DFT results

| Formula | Symmetry | System | Method | Average volume per atom [Å³/atom] | measured |
|---|---|---|---|---|---|
| Tm2O2Se | P-3m1, no. 164 | - | HSE06 | 16.7 | - |
| Sn4S3Te | Cmmm, no. 65 | pressure: 4 GPa | GGA-PBEsol | 23.8 | - |
| Sc3Ti3FeBiSb | P-6, no. 174 | - | SevenNet-0 (machine-learned potential) | 20.1 | - |
| MgZn3Se2Te2 | Cmmm, no. 65 | - | r²SCAN | 21.9 | - |
| Sc2Fe2CoAl | C2/m, no. 12 | under biaxial strain of -1% in the (100) plane | SevenNet-l3i5 (machine-learned potential) | 14.5 | - |
| Ga6AlN3As4 | R3m, no. 160 | - | GGA-PBEsol | 17.5 | - |
| TlAgMnSnBr6 | R3, no. 146 | - | GGA-PBEsol | 29.8 | - |
| AgInSnTe4 | I-4, no. 82 | - | r²SCAN | 35.2 | - |
| MnF2 | I4/mmm, no. 139 | - | GGA-PBEsol | 11.3 | MnF2 (P42/mnm): volume = 13.10 Å³/atom (diffraction) |
| SrRhNiBiSb | P4/nmm | - | r²SCAN | 22.2 | - |
| GdAg2In | Pm-3m, no. 221 | - | GGA-PBEsol | 21.3 | GdAg2In (Fm-3m): volume = 21.12 Å³/atom (diffraction) |
| FeSn4 | P4/mcc, no. 124 | under biaxial strain of +0.5% in the (001) plane | MACE-MPA-0 (machine-learned potential) | 23.5 | - |
| Y2OsPt3Si4 | P-4m2, no. 115 | - | SevenNet-l3i5 (machine-learned potential) | 17.2 | - |
| Hg3S2Se | P63mc, no. 186 | under biaxial strain of +1% in the (0001) plane | Stillinger-Weber (force field) | 26.4 | - |
| ScCu2Zn | Fm-3m, no. 225 | - | GGA-PBEsol | 14.2 | - |
| Cr3Al | Pm-3n | - | r²SCAN | 11.8 | - |